DFT results

compound & space group & method & atomic volume [Å³ per atom] & expt. \\
\hline
MnCaN & P42/mmc & DFT-r2SCAN & 16.1 & - \\
Ti7Nb2 & P-62m & DFT-r2SCAN & 17.3 & - \\
Au5RbFr4 & P4/m & HSEsol & 37.8 & - \\
VCeB4 & P6/mmm & DFT-r2SCAN & 9.8 & - \\
Os3Rb2O13 & C2 & DFT-r2SCAN & 20.0 & - \\
MgSm2Si2 & P4/mbm & DFT-PBE & 22.9 & - \\
Re13Ce8B12 & R-3m & DFT-r2SCAN & 14.3 & - \\
CaAs & P-62m & DFT-PBE & 26.6 & volume = 26.39 Å³/atom (diffraction) \\
MnPb2F6 & Cmce & r²SCAN+U & 14.2 & - \\
KInC2N4 & R-3m & DFT-r2SCAN & 14.5 & - \\
AgYTlTe4 & P4/nmm & r²SCAN+rVV10 & 29.3 & - \\
Cr3F7 & P-1 & r²SCAN+U & 15.7 & - \\
VTiSi & Pnma & DFT-PBE & 14.5 & - \\
Au3RbS2 & P-3m1 & DFT-r2SCAN & 28.2 & - \\
ThTiO4 & I41/a & DFT-r2SCAN & 13.1 & - \\
ThHo2AsSe2 & Immm & DFT-r2SCAN & 24.6 & - \\
MnRb2F5 & Cmc21 & r²SCAN+U+rVV10 & 18.4 & - \\
Ba2H3Cl & P-3m1 & r²SCAN+rVV10 & 20.2 & - \\
chromium(III) telluride & P-31c & DFT-PBE & 25.3 & volume = 24.27 Å³/atom (diffraction) \\
AuPdRbCl4 & P-1 & DFT-r2SCAN & 30.5 & - \\
PdIr2OsTa4 & P4/mmm & DFT-r2SCAN & 15.9 & - \\
tetragonal silicon disulfide & - & DFT-r2SCAN & 22.4 & volume = 21.34 Å³/atom (diffraction) \\
K2TeSe3 & P-3 & r²SCAN+rVV10 & 33.6 & - \\
VCsTeO6 & Imma & DFT-r2SCAN & 14.0 & - \\